PBE run on Li2LaCd [Fm-3m] finished: volume = 23.4 Å³ per atom
LDA run on CdI2-type tin diselenide, external pressure of 1 GPa finished: volume = 23.8 Å³ per atom [observed: SnSe2 (P-3m1) at ambient pressure: volume 25.74 Å³/atom (diffraction)]